{"formula": "TiNbNi4Al2", "sg": "P4/mmm", "xc": "PET-OMat-S (machine-learned potential)", "remark": "without LO-TO splitting", "highest phonon wavenumber at q = 0 (without LO–TO splitting) [1/cm]": 326}
{"formula": "K2AgInCl6", "sg": "Fm-3m", "xc": "DFT-LDA", "volume [A^3/atom]": 25.6}
{"formula": "Sc3YIn2B3N9", "sg": "P31m", "xc": "DFT (PBEsol)", "density [g cm⁻³]": 5.101, "average nearest-neighbour interatomic distance [Å]": 1.822, "unit cell dimension a [Å]": 5.494, "cell parameter along the c axis [Å]": 7.621, "mean B-site bond distance (CN = 6) [Å]": 2.174}
{"formula": "KRhIn", "sg": "F-43m", "xc": "DFT (PBE)", "ΔHf [eV atom⁻¹]": 0.36}
{"formula": "Hg7S4Se3", "sg": "R3m", "xc": "PBEsol+D3(BJ)", "ΔHf [eV atom⁻¹]": -0.31}
{"formula": "PdSnSb2", "sg": "R3m", "case": "under +1.5% shear between [11-20] and [1-100]", "xc": "PET-MAD-S 1.6 (machine-learned potential)", "elastic strain energy [meV/atom]": 0.189, "shearing stress [GPa]": 0.148}
{"formula": "C15b Laves phase MgCu4Sn", "case": "+1% uniaxial deformation along [110]", "xc": "DFT (PBEsol)", "volume [A^3/atom]": 14.2}
{"formula": "BiAlO3", "sg": "Pmm2", "case": "under 6 GPa", "xc": "DFT (PBE)", "longest O bond length in the first coordination shell [Å]": 2.191, "dilatation ΔV/V [%]": -7.522}
{"formula": "InGaMgO4", "sg": "R3m", "case": "+1% uniaxial strain along [0001]", "xc": "DFT (PBE)", "volume [A^3/atom]": 12.4}
{"formula": "Ru3Cu", "sg": "Pmm2", "xc": "r2SCAN meta-GGA", "volume [A^3/atom]": 13.2}
{"formula": "NaBiS2", "sg": "R-3m", "case": "(0001)-plane biaxial strain: +1.6%, cell clamped out of plane", "xc": "PET-MAD-S 1.6 (machine-learned potential)", "elastic strain energy [meV/atom]": 4.339, "direction-averaged in-plane stress σip (positive for tension) [GPa]": 1.752}
{"formula": "TaMoN2", "sg": "P4/mmm", "xc": "DFT (PBEsol)", "ΔHf [eV atom⁻¹]": -0.70}
{"formula": "Sn2Cd2SSe3", "sg": "Pm", "case": "under 2 GPa", "xc": "rev-vdW-DF2", "volume [A^3/atom]": 23.9}
{"formula": "CdZn2S3", "sg": "P3m1", "case": "(0001) plane strained biaxially by -0.8%", "xc": "Stillinger-Weber (force field)", "elastic strain energy [meV/atom]": 1.256, "direction-averaged in-plane stress σip (positive for tension) [GPa]": -1.154}
{"formula": "Ti2GeO6", "sg": "C2", "xc": "rigid-ion Morse (force field)", "remark": "doubtful", "GH [GPa]": 18.65, "E_VRH [GPa]": 52.50, "polycrystalline Poisson's ratio ν (Hill average)": 0.408, "longitudinal sound velocity vl (polycrystalline) [km s⁻¹]": 6.731, "shear sound speed (polycrystalline) [km s⁻¹]": 2.658, "Debye characteristic temperature from elastic data [K]": 339.2}
{"formula": "GeSi3", "sg": "P2/m", "xc": "r2SCAN meta-GGA", "minimum optical phonon frequency ω_min at the Γ point (imaginary modes negative) [1/cm]": 88.63}
{"formula": "Ga3AlN4", "sg": "P3m1", "case": "(10-10) plane strained biaxially by +1.2%", "xc": "DFT (PBEsol)", "volume [A^3/atom]": 11.3}
{"formula": "TaWTe4", "sg": "P-6m2", "xc": "DFT-LDA", "D(E) averaged from about 0.2 eV below to about 0.2 eV above EF [states/eV per atom]": 0.539}
{"formula": "SrCaSn2O6", "sg": "P4/mmm", "xc": "r2SCAN meta-GGA", "computed electronic band gap [eV]": 2.33}
{"formula": "LiPO2", "sg": "P4mm", "xc": "rev-vdW-DF2", "hole conductivity effective mass (directional harmonic mean) [mₑ]": 0.894}
{"formula": "IrCu3", "sg": "Cmmm", "xc": "DFT (PBEsol)", "ΔHf [eV atom⁻¹]": 0.09}
{"formula": "Al3GaAs4", "sg": "P-43m", "case": "+1.5% biaxial strain in the (111) plane", "expt.": "unstrained Ga0.25Al0.75As (alloy, F-43m): band gap 2.0 eV (300 K, indirect, Schottky barrier photoresponse)", "xc": "HSE06 hybrid DFT", "computed electronic band gap [eV]": 1.63}
{"formula": "Y2HfO5", "sg": "Cmcm", "xc": "MACE-MPA-0 (machine-learned potential)", "volume [A^3/atom]": 15.9}
{"formula": "TiCu", "sg": "P-6m2", "expt.": "TiCu (amorphous): Young's modulus 96.7 GPa (293 K)", "xc": "EAM (force field)", "remark": "doubtful: it relaxed to a cell whose proportions differ from the given one's by over 8%", "GH [GPa]": 33.45, "E_VRH [GPa]": 89.95, "c11 [GPa]": 137.2, "c12 [GPa]": 93.71, "c13 [GPa]": 55.72, "c33 [GPa]": 184.4}
{"formula": "PbFCl-type BaFCl", "expt.": "a = 4.416, c = 7.248 Å (diffraction), density 4.51 g/cm³ (tetragonal, 291 K)", "xc": "r2SCAN meta-GGA", "unit cell dimension a [Å]": 4.400, "cell parameter along the c axis [Å]": 7.229, "density [g cm⁻³]": 4.551, "average nearest-neighbour interatomic distance [Å]": 2.839, "minimum first-shell distance around Cl [Å]": 3.219, "longest Cl bond length in the first coordination shell [Å]": 3.356}
{"formula": "SnPbSi4Ge6", "sg": "Pm", "case": "(010) plane strained biaxially by -3%", "xc": "r2SCAN meta-GGA", "volume [A^3/atom]": 22.9}
{"formula": "TiSiN2O", "sg": "Cm", "xc": "DFT (PBEsol)", "density [g cm⁻³]": 3.046, "average nearest-neighbour interatomic distance [Å]": 1.727, "unit cell dimension a [Å]": 5.321, "b [Å]": 9.594, "cell parameter along the c axis [Å]": 5.200, "conventional-cell β [°]": 99.81}
{"formula": "WS2", "case": "isolated sheet, +0.75% in-plane biaxial strain", "xc": "GFN1-xTB (tight binding)", "minimum optical phonon frequency ω_min at the Γ point (imaginary modes negative) [1/cm]": 305.6}
{"formula": "Cd2STe", "sg": "P3m1", "xc": "DFT (PBEsol)", "bulk modulus [GPa]": 48}
{"formula": "MnFePtNi", "sg": "Pmmm", "xc": "WC", "D(E) averaged from about 0.2 eV below to about 0.2 eV above EF [states/eV per atom]": 1.124, "mean Fermi speed [10⁵ m/s]": 2.860, "spin polarization near the Fermi level [%]": -36.40, "highest spin moment of any atom [μB]": 3.262}
{"formula": "WZrSe3Te", "sg": "P3m1", "case": "lattice fixed to that of WMoSe3Te", "xc": "rev-vdW-DF2", "average nearest-neighbour interatomic distance [Å]": 2.623, "mean Zr-site bond distance (CN = 6) [Å]": 2.644}
{"formula": "SnSi5", "sg": "P2/m", "xc": "GFN1-xTB (tight binding)", "bulk modulus [GPa]": 79}